{"formula": "NbCr3C2N2", "sg": "C2/m, #12", "xc": "rMS-RPBEl", "remark": "doubtful: it includes the strain energy of another functional's geometry", "E_f [eV/atom]": -0.15}
{"formula": "Ca2Pt", "sg": "Fm-3m", "xc": "SevenNet-l3i5 (machine-learned potential)", "lowest zone-center optical phonon frequency (negative if imaginary) [cm-1]": 98.62}
{"formula": "Ga2Sn4BiAs", "sg": "Aem2, #39", "xc": "PBEsol", "mean density of states in a window of roughly ±0.4 eV centred on E_F [states/eV per atom]": 0.174, "energy per atom referenced to the I-4 atomic arrangement [meV atom⁻¹]": 8.259}
{"formula": "Mn8Co10NiPd", "sg": "I4/mmm, #139", "case": "5 GPa", "xc": "PBEsol", "mean density of states in a window of roughly ±0.4 eV centred on E_F [states/eV per atom]": 1.131, "spin polarization near E_F [%]": 26.80, "largest atomic spin magnetic moment [μ_B]": 2.654}
{"formula": "Li4Zn3", "sg": "I4/mmm, #139", "case": "cell parameters taken from Ag4Zn3", "xc": "PBEsol", "mean density of states in a window of roughly ±0.2 eV centred on E_F [states/eV per atom]": 0.362}
{"formula": "BaLa5Se8", "sg": "I-4, #82", "case": "cell parameters taken from BaLa5S8", "xc": "SevenNet-0 (machine-learned potential)", "second-order elastic constant C44 [GPa]": 26.15, "Poisson's ratio (Hill)": 0.357, "longitudinal sound velocity v_l (polycrystalline) [km/s]": 4.553, "transverse sound velocity v_t of the polycrystalline aggregate [km/s]": 2.149, "Debye temperature (elastic) [K]": 246.6}
{"formula": "HfWAg", "sg": "P4/nmm, #129", "xc": "r²SCAN", "E_f [eV/atom]": -0.03}
{"formula": "MnFe2MgN", "sg": "P4/mmm, #123", "case": "+1% (001) biaxial strain", "xc": "PBEsol", "elastic strain energy [meV atom⁻¹]": 2.331, "mean in-plane stress (negative in compression) [GPa]": 3.660}
{"formula": "In2GaP2As", "sg": "Immm, #71", "case": "5 GPa", "xc": "PBEsol", "power reflection coefficient at 589 nm [%]": 56.67, "real refractive index (589 nm)": 5.256, "real refractive index (193 nm)": 1.139, "k at 193 nm": 2.388}
{"formula": "SnSiP2", "sg": "I-42d, #122", "xc": "PET-OMAD-S (machine-learned potential)", "second-order elastic constant C11 [GPa]": 106.4, "second-order elastic constant C12 [GPa]": 66.64, "second-order elastic constant C13 [GPa]": 37.29, "second-order elastic constant C33 [GPa]": 31.63, "second-order elastic constant C44 [GPa]": 17.76}
{"formula": "Bi2STeH2", "sg": "P-3m1, #164", "xc": "SevenNet-l3i5 (machine-learned potential)", "remark": "without LO-TO splitting", "highest Γ-point phonon frequency [cm-1]": 750}
{"formula": "C6H4BCl3N2Se", "sg": "C2/m, #12", "xc": "rVV10", "CBM effective mass [m0]": 2.62}
{"formula": "ScMnGe", "sg": "P4/nmm, #129", "xc": "r²SCAN", "bulk elastic modulus [GPa]": 92}
{"formula": "Pd4S", "sg": "P-42_1c, #114", "xc": "mBEEF", "mean density of states in a window of roughly ±0.4 eV centred on E_F [states/eV per atom]": 0.552}
{"formula": "CoPd", "sg": "Pnma, #62", "xc": "PBEsol", "average volume per atom [Å³/atom]": 12.7}
{"formula": "Li7Cu", "sg": "C2/m, #12", "xc": "HSEsol", "remark": "doubtful: the k-mesh, or the interpolation on it, may be too coarse", "mean density of states in a window of roughly ±0.2 eV centred on E_F [states/eV per atom]": 0.365}
{"formula": "SrNiSO6", "sg": "P312, #149", "xc": "PBEsol+DMFT", "largest paramagnetic-state d-shell local moment at long times [μ_B]": 0.017, "largest equal-time local magnetic moment of any d shell [μ_B]": 1.173}
{"formula": "AgNi2VS4", "sg": "P-42m", "case": "-1% biaxial strain in the (001) plane", "xc": "HSE06", "largest atomic spin magnetic moment [μ_B]": 0.905}
{"formula": "SrAuO2", "sg": "P4/mmm, #123", "xc": "r²SCAN", "density [g/cm^3]": 8.665, "lattice parameter a [angstrom]": 4.231, "lattice parameter c [angstrom]": 3.389}
{"formula": "Ho2CN2O2", "sg": "P-3m1, #164", "xc": "PBEsol", "largest atomic spin magnetic moment [μ_B]": 3.845}
{"formula": "Mg5ZnSSe5", "sg": "R3, #146", "xc": "HSE06", "E_f [eV/atom]": -1.35}
{"formula": "C12H14N4O6Zn", "sg": "P-1, #2", "case": "1 GPa", "measured": "C12H14N4O6Zn (P-1) at ambient pressure: volume 9.92 Å³/atom (293 K, diffraction)", "xc": "r2SCAN+D4", "average volume per atom [Å³/atom]": 8.8}
{"formula": "SrGa2O4", "sg": "Pnma, #62", "xc": "GW (G0W0@PBE)", "calculated minimum direct energy gap [eV]": 4.516}
{"formula": "ReCo2Si", "sg": "Fm-3m, #225", "case": "cell parameters taken from MnCo2Si", "xc": "r²SCAN", "magnetic moment per atom [Bohr magnetons per atom]": 1.09}